Calculated properties

With GW (G₀W₀@PBE), we obtain for sodium arsenide [Fm3̄m] a calculated band gap of 0.86 eV.

With rVV10, we obtain for WReS2Se2 [P3m1] a near-Fermi-level density of states (DOS, window half-width ≈ 0.4 eV) of 0.417 states/eV per atom.

With revPBE, we obtain for RbBi₂ [Fd3̄m] (remark: doubtful: the k-mesh, or the interpolation on it, may be too coarse) a near-Fermi-level density of states (DOS, window half-width ≈ 0.2 eV) of 0.669 states/eV per atom.

Calculations on NiPt [R3̄m] with revPBE yield a near-Fermi-level density of states (DOS, window half-width ≈ 0.2 eV) of 1.413 states/eV per atom, a mean Fermi velocity ⟨v_F⟩ of 3.399 10⁵ m/s, a spin polarization P close to the Fermi level of -68.46 % and a maximum site-projected spin moment of 0.796 μ_B. When Ni0.5Pt0.5 (alloy, Fm-3m) is measured, the ordered moment is 0.28 μB (for Ni, magnetic diffuse neutron scattering).